When WMoS4 in P-6m2 (+3% biaxial strain in the (0001) plane, other dimensions held) is calculated with optB88-vdW, the hole effective mass m_h* harmonically averaged over directions is 0.605 m_e. We ran DFT-r2SCAN on Pt₂Se₃Te in P3m1 and found that its electronic DOS in a window of about ±0.2 eV centered on the Fermi energy is 0.529 states/eV per atom. We ran PET-MAD-S 1.6 (machine-learned potential) on the Ti-W compound TiW in P2₁/m (+1.5% biaxial strain in the (001) plane) (remark: without LO-TO splitting) and found that its highest phonon wavenumber at q = 0 (without LO–TO splitting) is 254 cm⁻¹. We ran DFT-PBEsol on bismuth ruthenium iron oxide (Bi₂RuFeO₆) in C2/m and found that its atomic volume is 12 Å³/atom. When wurtzite AlN in P6₃mc (+2.4% uniaxial strain along [11-20]) is calculated with DFT-PBE, the lowest Γ-point phonon frequency excluding acoustic modes (imaginary reported as negative) is 236.6 cm⁻¹, the ⟨ε_∞⟩ is 4.572 and the long-wavelength refractive index n_∞ averaged over polarisation directions is 2.138. Measurements on unstrained AlN (P63mc) find an electronic permittivity of 4.6. Measurements on unstrained AlN (wurtzite, P63mc) find a refractive index of 2.2 (300 K). When ScAlN2 in P2/m is calculated with PET-OMAD-S (machine-learned potential), the ΔH_f is -1.6 eV atom⁻¹. We ran PET-OMat-S (machine-learned potential) on GeSi₃ in P4̄m2 and found that its lowest Γ-point phonon frequency excluding acoustic modes (imaginary reported as negative) is 127.9 cm⁻¹. We ran DFT-PBEsol on the Co-Ni compound CoNi in P2/m and found that its shortest interatomic distance involving Ni is 2.437 Å. When AgCu3O2 in Cmce (-2% biaxial strain in the (001) plane) is calculated with PBE+D3(BJ)+U, the calculated minimum direct band gap is 0.450 eV. We ran PET-OMAD-S (machine-learned potential) on Pt in Fm-3m and found that its isotropic shear modulus μ (Hill approximation) is 39.66 GPa, its E_Hill is 113.3 GPa, its stiffness matrix element C11 is 296.8 GPa, its stiffness matrix element C12 is 246.9 GPa, its stiffness matrix element C44 is 54.07 GPa and its Poisson's ratio (Voigt–Reuss–Hill average) is 0.428. In the lab, Pt (Fm-3m) shows a shear modulus of 64.1 GPa, a Young's modulus of 165 GPa (298 K), a C11 of 348.7 GPa (single crystal, 300 K, inelastic X-ray scattering), a C12 of 251 GPa (cubic, single crystal, 298 K), a C44 of 76.5 GPa (fcc) and a Poisson's ratio of 0.39 (298 K). When Ag in C2/m (+1.2% biaxial strain in the (001) plane) is calculated with MS2, the electronic DOS in a window of about ±0.2 eV centered on the Fermi energy is 0.273 states/eV per atom and the average Fermi velocity is 13.95 10⁵ m/s. We ran PET-OMAD-S (machine-learned potential) on BiInS₂Te in Imm2 (at 1 GPa) and found that its atomic volume is 29 Å³/atom.